Computed values

GW (G0W0@r2SCAN) run on monoclinic Ba2CN2BrI (Cm, monoclinic), neutral I monovacancy, calculated in a cell of 28 atoms finished: theoretical widest gap near the Fermi level = 2.582 eV, theoretical gap between filled and empty levels = 1.802 eV
r2SCAN run on orthorhombic Sc2In3AlN6 (Pmm2, orthorhombic), neutral Sc monovacancy (site 2 of 2), calculated in a cell of 48 atoms (remark: doubtful: the moment doesn't fit the electron count, so bands are partly filled on this k-mesh) finished: theoretical widest gap near the Fermi level = 1.043 eV, theoretical gap between filled and empty levels = 0.000 eV
r2SCAN run on orthorhombic Pd5Zn2Si (Pbam, orthorhombic), (100) surface plane, t_film = 10.7 Å finished: surface energy = 1.44 J/m²
optPBE-vdW run on orthorhombic Fr4RbBr5 (Immm, orthorhombic), (001) surface plane, t_film = 12.8 Å finished: electron affinity = 2.35 eV
r2SCAN+rVV10 run on cubic perovskite thallium manganese chloride (Pm-3m, cubic), Fe on the Mn site, 1 in every 6 substituted finished: theoretical widest gap near the Fermi level = 1.319 eV, theoretical gap between filled and empty levels = 1.163 eV
PBEsol run on hexagonal Ti4C3S (P63/mmc, hexagonal) finished: formation energy = -1.15 eV per atom
PBEsol+DMFT run on cubic TiMnRhSn (F-43m, cubic), Cd on the Mn site, 1 in every 8 substituted (remark: doubtful: the result may owe much to the strain of another method's geometry) finished: largest lasting moment of a d shell in the paramagnet = 2.461 μB, largest instantaneous moment of a d shell = 2.916 μB
PBEsol run on tetragonal Zr4FeCo (I422, tetragonal), neutral antisite Co on the Fe sublattice, pure-element reservoirs, 24-atom supercell finished: formation energy = -0.29 eV
HSE06 run on monoclinic Ga2AlNAs2 (Cm, monoclinic), (010) surface plane, t_film = 3.7 Å finished: theoretical band gap = 2.86 eV
HSE06 run on orthorhombic K2NaLiAg4I8 (P222, orthorhombic) finished: median energy of the optical transitions = 7.334 eV
MGGAC run on tetragonal TaPt (P4/mmm, tetragonal), (101) surface plane, t_film = 13.8 Å finished: work function = 4.92 eV
LDA run on Sc2ZnSnN4 (Pm), neutral Sn vacancy, 32-atom cell, from the pure elements (remark: doubtful: it includes the strain energy of another functional's geometry) finished: formation energy = 7.81 eV
r2SCAN run on PdCuGa, (100) thin film, slab thickness of about 8 Å finished: theoretical band gap = 0.00 eV
SCAN run on orthorhombic HHgOF (Pmn21, orthorhombic) (remark: doubtful) finished: hole mass (harmonic mean over directions) = 1.423 m_e
PBEsol run on orthorhombic La2ScPd4Si3 (C222, orthorhombic) finished: density of states within about 0.4 eV of the Fermi level = 0.646 states/eV per atom
SCAN run on Ba2MgAl3Ge4 (P-4m2), neutral Ge vacancy (site 2 of 3), 30-atom cell, from the pure elements (remark: doubtful: it includes the strain energy of another functional's geometry) finished: formation energy = 0.85 eV
PBEsol run on tetragonal V2In (I4/mmm, tetragonal), (100) surface plane, t_film = 7.9 Å finished: theoretical band gap = 0.00 eV
HSE06 run on V5RhPt4 (P4/mmm), (101) surface, 10.6 Å film finished: work function = 4.44 eV
r2SCAN run on phi-AgIn2 (I4/mcm), Ir substituting for In, 1 in 16 finished: lattice constant a = 6.849 Å, lattice constant c = 5.690 Å, mean distance from the doped site to its 15 nearest neighbours = 3.387 Å, change in volume per atom = -1.134 %
PBEsol+DMFT run on VPt3 (Pm-3m) finished: largest lasting moment of a d shell in the paramagnet = 1.363 μB, largest instantaneous moment of a d shell = 2.221 μB
HSE06 run on RbBS3 (P21/c) finished: lattice constant a = 7.221 Å, lattice constant b = 12.02 Å, lattice constant c = 5.844 Å; vs measured: a = 7.082, b = 11.863, c = 5.794 Å (X-ray diffraction, on the paper's own axes)
rev-vdW-DF2 run on LaIrIn2 (Cmcm), (010) surface, 10.2 Å film finished: work function = 3.34 eV
HSE12 run on tetragonal AgCd2GaS4 (I-42m, tetragonal) finished: theoretical band gap = 2.44 eV; vs measured: AgCd2GaS4 (Pmn21): band gap = 2.15 eV (300 K)
r2SCANh run on rhombohedral Cs4MgAsP (R3m, rhombohedral) finished: volume = 47.6 Å³ per atom